GeGa2Te4 in R-3m, #166 (at 1.5 GPa) was studied in rSCAN, where its density of states within about 0.2 eV of the Fermi level equals 0.422 states/eV per atom. Pb4Sb2S5Te2 in R-3m, #166 was studied in r²SCAN+rVV10, where its lattice constant a equals 4.186 Å, its lattice constant c equals 71.25 Å, its density equals 6.856 g/cm³ and its mean distance to the nearest neighbour equals 2.958 Å. Experiment gives CO2 (Pa-3) at ambient pressure a volume of 14.82 Å³/atom (150 K, diffraction). α-quartz-type CO2 (at 9 GPa) was studied in DFT (r2SCAN), where its volume equals 6.8 Å³ per atom. In2AlNSb2 in I-4m2, #119 was studied in PET-OMAD-S (machine-learned potential), where its shear modulus (Hill average) equals 23.32 GPa, its Young's modulus (Hill average) equals 62.34 GPa, its elastic constant C11 equals 94.57 GPa, its elastic constant C12 equals 46.13 GPa, its elastic constant C13 equals 52.09 GPa and its elastic constant C33 equals 82.62 GPa. Within DFT (PBE), MnFeCo6 in P4/mmm, #123 is found to have a density of states within about 0.2 eV of the Fermi level of 1.454 states/eV per atom, a spin polarisation near the Fermi level of -19.99 % and a largest spin moment on one atom of 2.546 μB. Experimentally, RuAl2 (orthorhombic TiSi2 type, Fddd) has a Debye temperature of 520 K (ceramic, from elastic constants, ultrasonic pulse echo). Within PET-OMat-S (machine-learned potential), RuAl2 in I4/mmm, #139 is found to have an elastic constant C44 of 154.5 GPa, a Poisson's ratio (Hill average) of 0.235, a longitudinal speed of sound in a polycrystal of 7.122 km/s, a transverse speed of sound in a polycrystal of 4.192 km/s and an elastic Debye temperature of 573.7 K. Within DFT (PBE), W2Co3P in P6_3/mmc, #194 is found to have a lattice constant a of 4.750 Å and a lattice constant c of 7.300 Å. HfPtS2Se2 in Pm, #6 (+4.5% shear strain between [010] and [100]) was studied in r²SCAN+rVV10, where its lowest optical phonon at the zone centre (negative if imaginary) equals 68.21 cm⁻¹.